DFT results

Cs2F4Pd [C2/m] by r2SCAN meta-GGA → E_f -2.4 eV atom⁻¹
InAsF6 [R-3] by r2SCAN+rVV10 → bulk modulus K 25 GPa
Br5ClPdTl2 [I4mm] by r2SCAN+rVV10 → mass density 6.15 g cm⁻³, formation energy ΔEcp relative to the most competing phases 2 meV atom⁻¹, crystal binding energy relative to isolated atoms 2.67 eV atom⁻¹
Cl6MoNa3 [P-31c] by r2SCAN+U (remark: the magnetic order is undecided) → maximum local magnetic moment 2.18 Bohr magnetons, spontaneous magnetization 0.14 T, energy by which FM order is favored over the best competing order 0.0 meV per magnetic atom
Fe2GePt [I-4m2] by r2SCAN meta-GGA → total magnetic moment per atom 1.5 μB per atom
AlCsGe3O8 [P-3m1] by r2SCAN+rVV10 → volume per atom 16 Å³ per atom
CsI [R-3] by DFT (PBE) → volume per atom 120 Å³ per atom [expt.: CsI (Pm-3m): volume = 47.62 Å³/atom (diffraction)]
Ni3S4U [Pm-3n], no spin by r2SCAN meta-GGA → shear modulus 59 GPa, E 153 GPa